## monoclinic Si₃CO₈ in C2, no. 5
PBE0@PBE results
calculated direct band gap: 8.657 eV

## monoclinic AgMgBO₃ in C2/c, no. 15, on the lattice of NaMgBO3
LDA results
calculated direct band gap: 1.938 eV

## Pt2S3Se in P3m1, on the lattice of Zr2S3Se
HSEsol results
calculated direct band gap: 1.623 eV

## triclinic NaH₂P₃O₉ in P1̄, no. 2
HSE06@PBE results
calculated direct band gap: 7.819 eV

## tetragonal Ba₃ZrTi₂O₉ in P4mm, no. 99, +0.75% biaxial strain in the (001) plane
GGA-PBE results
calculated direct band gap: 1.959 eV

## tetragonal Cs₂Sn₂Cl₃Br₃ in P4mm, no. 99, +1.6% biaxial strain in the (110) plane
GGA-PBEsol results
calculated direct band gap: 0.881 eV
measured: unstrained CsSnCl1.5Br1.5 (alloy, Pm-3m): band gap 2.26 eV (diffuse reflectance)

## rhombohedral Ge₅SiN₈ in R3̄m, no. 166, -3% biaxial strain in the (0001) plane
PW91 results
calculated direct band gap: 2.132 eV

## Y3Al5N8 in Cm
HSE06@PBE results
calculated direct band gap: 3.667 eV

## cubic MgZnSc₄O₈ in F4̄3m, no. 216
r²SCAN results
calculated direct band gap: 4.185 eV

## orthorhombic Cd₂HgS₃ in Imm2, no. 44
B3PW91 results
calculated direct band gap: 1.584 eV

## orthorhombic Pb₂AsI in Amm2, no. 38, at 1 GPa
HSE06@PBE results
calculated direct band gap: 0.670 eV

## CsCl-type CsAu in Pm-3m, +2% uniaxial strain along [110]
r²SCAN results
calculated direct band gap: 2.155 eV